TiPdP (P6̄2m, no. 189) by PET-OMat-S (machine-learned potential) => isotropic shear modulus μ (Hill approximation) 58.99 GPa, VRH Young's modulus 157.3 GPa, elastic stiffness constant C11 231.8 GPa, elastic stiffness constant C12 123.1 GPa, elastic stiffness constant C13 131.7 GPa, elastic stiffness constant C33 187.9 GPa
SrAl₂O₄ (Pnma, no. 62) by r²SCAN => cell volume per atom 10.2 Å3/atom [measured: SrAl2O4 (P21): volume 13.71 Å³/atom (diffraction)]